LiO [Fm-3m]
functional: r²SCAN
calculated bandgap: 0.00 eV
observed: LiO (P63/mmc): optical gap = 3.0 eV (powder, 295 K, UV/Vis diffuse reflectance)

Ge3SSe3Te2 [Cm]
functional: r²SCAN+rVV10
calculated bandgap: 0.00 eV

Po3AsP [P2/c], +2.25% equibiaxial strain in (100)
functional: HSE06+D3(BJ)
calculated bandgap: 0.00 eV

PtSi4 [Ccce], pressure: 5 GPa
functional: HSE
calculated bandgap: 0.00 eV

Ni3Co7 [C2/m]
functional: PBEsol+DMFT
calculated bandgap: 0.00 eV

C20H12Br2N4O4 [Cc]
functional: DFT-LDA
calculated bandgap: 1.26 eV

ScTa5 [P-62m], pressure: 1 GPa
functional: DFT-LDA
calculated bandgap: 0.00 eV

SnPtS3Te [P3m1], +1.6% strain along [11-20], no Poisson relaxation
functional: HSE
calculated bandgap: 0.00 eV